normal spinel Zn2SnO4 (Fd-3m): theory against experiment

### Electron mass
| source | value | notes |
|---|---|---|
| GGA-PBE | 0.164 m_e | calculated |
| lab | 0.23 m_e | - |

### Density
| source | value | notes |
|---|---|---|
| GGA-PBE | 6.203 g/cm³ | calculated |
| lab | 6.393 g/cm³ | spinel, X-ray density |

### Bulk modulus
| source | value | notes |
|---|---|---|
| rigid-ion Morse (force field) | 158.5 GPa | calculated |
| r2SCAN+D3(BJ)-ATM | 177.5 GPa | calculated |
| r²SCAN | 174.2 GPa | calculated |
| MACE-MPA-0 (machine-learned potential) | 152.6 GPa | calculated |
| GGA-PBE | 149.6 GPa | calculated |
| lab | 150 GPa | inverse cubic spinel, 300 K, high-pressure synchrotron powder XRD |